{"formula": "La2ScAlO6", "sg": "R-3", "case": "+1.6% biaxial strain in the (0001) plane", "xc": "BLYP", "hole effective mass (harmonic mean over directions) [m_e]": 1.026}
{"formula": "α-Si3N4", "sg": "P31c", "case": "+4.5% shear strain between [1-100] and [0001]", "measured": "Si3N4 (amorphous): electron mass = 0.5 m_e (film, approximate value)", "xc": "GFN1-xTB (tight binding)", "CBM effective mass [m_e]": 0.88}
{"formula": "W2AuAl5", "sg": "P4/mmm", "xc": "PBE", "a [Å]": 3.895, "lattice constant c [Å]": 8.293, "mass density [g/cm³]": 9.235, "average distance from each atom to its closest neighbor [Å]": 2.754, "shortest Au–neighbor distance in the first coordination shell [Å]": 2.754, "distance from gold to the furthest atom in its first coordination sphere [Å]": 2.816}
{"formula": "rhombohedral Hf2ZrNb2N5", "sg": "R-3m", "case": "-1% (0001) biaxial strain", "xc": "MACE-MPA-0 (machine-learned potential)", "strain energy E_s [meV per atom]": 2.397, "average in-plane normal stress (+ tensile, − compressive) [GPa]": -3.377}
{"formula": "rhombohedral RhAl3", "sg": "R-3m", "xc": "AM05", "enthalpy of formation [eV/atom]": -0.40}
{"formula": "tetragonal Cu2MnSiTe4", "sg": "I-42m", "case": "under 4 GPa", "xc": "LDA", "net spin moment [μB per atom]": 0.57}
{"formula": "orthorhombic Pt3Cd3Pb2", "sg": "Pmm2", "xc": "rSCAN", "remark": "doubtful", "near-Fermi-level density of states (DOS, window half-width ≈ 0.2 eV) [states/eV per atom]": 0.336}
{"formula": "trigonal AuCuSn2", "sg": "P-3m1", "case": "+1.5% strain applied along the [0001] axis", "xc": "PBEsol", "mean ε_trans [%]": -0.434}
{"formula": "monoclinic ordered AlSb0.25P0.25As0.5", "sg": "Pm", "case": "uniaxial ε_[001] = +1.5%, ε_⊥ = 0", "xc": "PBEsol", "average distance from each atom to its closest neighbor [Å]": 2.461, "shortest As–neighbor distance in the first coordination shell [Å]": 2.459, "distance from arsenic to the furthest atom in its first coordination sphere [Å]": 2.532}
{"formula": "AuGaBi2", "sg": "P4/mmm", "xc": "PBE", "remark": "doubtful", "near-Fermi-level density of states (DOS, window half-width ≈ 0.2 eV) [states/eV per atom]": 0.452, "mean Fermi speed [10⁵ m/s]": 9.748}
{"formula": "Y2InGaO6", "sg": "R3", "case": "at 16 GPa", "xc": "PBE0@PBE", "calculated minimum vertical band gap [eV]": 5.668}
{"formula": "YSc2Ga2N5", "sg": "Imm2", "case": "-0.8% uniaxial strain along [001]", "xc": "r²SCAN", "CBM effective mass [m_e]": 0.36}
{"formula": "rhombohedral ordered W0.5Mo0.5", "sg": "R-3m", "xc": "r²SCAN", "near-Fermi-level density of states (DOS, window half-width ≈ 0.2 eV) [states/eV per atom]": 0.726}
{"formula": "trigonal ordered MoS1.75Se0.25", "sg": "P3m1", "case": "under 3 GPa", "xc": "GFN1-xTB (tight binding)", "remark": "doubtful: it relaxed to a cell whose proportions differ from the given one's by over 8%", "average volume per atom [A^3/atom]": 17.3}
{"formula": "HfSiO4", "sg": "Fmmm", "case": "-0.8% uniaxial strain along [010]", "measured": "unstrained HfSiO4 (I41/amd): volume = 10.73 Å³/atom (diffraction)", "xc": "MACE-MPA-0 (machine-learned potential)", "average volume per atom [A^3/atom]": 23.9}
{"formula": "KCuVN2", "sg": "P-4m2", "xc": "PBE", "near-Fermi-level density of states (DOS, window half-width ≈ 0.2 eV) [states/eV per atom]": 0.367, "spin polarization near the Fermi level [%]": 51.49, "maximum spin magnetic moment on a single atom [μB]": 0.842}